First-principles data

| compound | space group | system | theory | volume per atom [Å³ per atom] | experimental value |
|---|---|---|---|---|---|
| Pb2CaNSb | P4/mmm | - | PET-OMat-S (machine-learned potential) | 25.4 | - |
| barium titanium selenide | Pm-3m, #221 | - | DFT (PBEsol) | 24.8 | - |
| Ba4HfSn2RuO12 | R-3m, #166 | - | MACE-MPA-0+D3(BJ) (machine-learned potential) | 14.9 | - |
| K2PdSe2 | Cmc21 | - | r2SCAN meta-GGA | 28.0 | - |
| SnGeSeTe | R3m, #160 | +1% uniaxial strain along [0001] | rVV10 | 29.4 | - |
| Sc4IrPt2Zn | R-3m | - | DFT (PBEsol) | 17.2 | - |
| FeAu | P4/mmm | - | r2SCAN+rVV10 | 14.8 | - |
| lanthanum disilicate | C2/m, #12 | - | CHGNet 0.3.0 (machine-learned potential) | 15.0 | La2Si2O7 (P-1): volume = 13.17 Å³/atom (diffraction) |